Q: What does PBE give for Zn2SnGeS6 (R3)?
A: The energy of formation is -0.3 eV/atom.

Q: What does HSE06 give for a neutral H-site vacancy (V_H) in beta-H2NiO2 (periodic cell with 45 atoms)?
A: The computed widest gap near the Fermi level is 4.090 eV, the computed gap between filled and empty levels is 0.000 eV, the net spin moment of the cell is 17 μB and the largest spin moment on one atom is 1.732 μB.
Experiment gives undoped H2NiO2 (P-3m1) a band gap of 3.5 eV (powder, UV-Vis diffuse reflectance edge).

Q: What does optB88-vdW give for ZrSnS2Se2 (Pm) (remark: doubtful: it includes the strain energy of another functional's geometry)?
A: The energy of formation is -1.0 eV/atom.

Q: What does PBEsol give for the (100) surface of LaSi2TaO8 (I-4m2) (10.3 Å film)?
A: The surface energy is 0.5 J/m2.